Simulation summary

SCAN predicts that ReW2O9 in P-3m1 (-2% uniaxial strain along [11-20]) has a volume of 13.5 Å³/atom.
PET-OMat-S (machine-learned potential) predicts that HfMoO5 in I4mm, tetragonal (at 2.5 GPa) has a volume of 19.0 Å³/atom.
PET-OMat-S (machine-learned potential) predicts that RbTiSSe in Pmm2 has a volume of 32.8 Å³/atom.
PET-MAD-S 1.6 (machine-learned potential) predicts that Nb2C in P-3m1 has a volume of 14.2 Å³/atom.
LAK predicts that InGa2BN4 in Pm, monoclinic has a volume of 11.3 Å³/atom.
rev-vdW-DF2 gives ordered GeS0.25Se0.5Te0.25 in Cm, monoclinic a volume of 24.1 Å³/atom.
r2SCAN+rVV10 predicts that ordered PbSi0.5Ge0.5N2 in P3m1, trigonal (+1% (0001) biaxial strain) has a volume of 16.1 Å³/atom.
DFT (r2SCAN) gives Al5BN3Sb3 in Cm (at 3 GPa) a volume of 15.9 Å³/atom.
DFT (PBEsol) predicts that Pb2P2S7 in C2 (+1% uniaxial strain along [001]) has a volume of 23.9 Å³/atom.
rev-vdW-DF2 gives Sn5Mg3O8 in P4mm, tetragonal a volume of 17.7 Å³/atom.
DFT (r2SCAN) gives Sr2TiTaO6 in P4/mmm, tetragonal a volume of 12.6 Å³/atom.
DFT-LDA gives CsCl-type CsAu in Pm-3m, cubic a volume of 32.0 Å³/atom. Experimentally, CsAu (Pm-3m) has a volume of 38.71 Å³/atom (diffraction).